When perovskite KCoF3 (Pm-3m) is calculated with LAK, the cell volume per atom is 13.5 Å³/atom. Experimentally, KCoF3 (Pm-3m) has a volume of 13.49 Å³/atom (diffraction).

When B2 ScPt (Pm-3m) is calculated with revPBE, the cell volume per atom is 18.4 Å³/atom. As measured, it has a volume of 17.45 Å³/atom (diffraction).

We ran HSE06+D3 on beta-pyrochlore CsO$_6$Os$_2$ and found that its Os spin moment is 1.04 μB.

When yttrium iron garnet (Fe$_5$O$_{12}$Y$_3$) is calculated with revPBE+D3, the unit-cell parameter a is 12.365 Å. When it is measured, a = 12.37 Å (garnet).

When AlB2-type NbB2 (P6/mmm) is calculated with DFT-LDA, the unit-cell parameter a is 3.075 Å and the c-axis lattice parameter is 3.274 Å. Measurements on NbB2 (P6/mmm) find a = 3.086, c = 3.306 Å (AlB2 type, X-ray diffraction).

We ran DFT-LDA on Cs$_2$CuNbSe$_4$ (No. 70) and found that its computed bandgap energy is 1.63 eV.

We ran optB86b-vdW on antifluorite Mg$_2$Si and found that its rigidity modulus μ of the isotropic aggregate is 46.5 GPa, its isotropic Young's modulus is 109 GPa, its Poisson's ratio (polycrystalline average) is 0.169, its elastic stiffness coefficient c$_{11}$ is 117 GPa, its elastic stiffness coefficient c$_{12}$ is 23.3 GPa and its elastic stiffness coefficient c$_{13}$ is 23.3 GPa. Measurements on it find a shear modulus of 47.6 GPa (single crystal, isotropic average of measured single-crystal elastic constants), a Young's modulus of 117 GPa, a Poisson's ratio of 0.18, a C11 of 121 GPa (single crystal, 298 K, adiabatic) and a C12 of 22 GPa.

We ran r²SCANh on rock-salt SeSr and found that its computed minimum direct band gap is 3.82 eV. In experiments on SeSr (Fm-3m), the smallest direct gap is 4.47 eV (single crystal, optical spectra).

When trigonal Cl$_9$Cs$_3$Sb$_2$ (No. 150) is calculated with rev-vdW-DF2, the cell volume per atom is 32.5 Å³/atom. Experimentally, it has a volume of 33.68 Å³/atom (diffraction).

When AsCeRh (No. 62) is calculated with B3LYP, the cell volume per atom is 22.4 Å³/atom. In experiments on it, the volume is 19.92 Å³/atom (diffraction).

We ran RPBE on BaIn$_2$La$_2$S$_7$ (No. 55) and found that its cell volume per atom is 26.1 Å³/atom.

We ran r2SCAN meta-GGA on I$_5$Nb (No. 2) and found that its cell volume per atom is 41.8 Å³/atom. Measurements on I5Nb (P-1) find a volume of 37.95 Å³/atom (diffraction).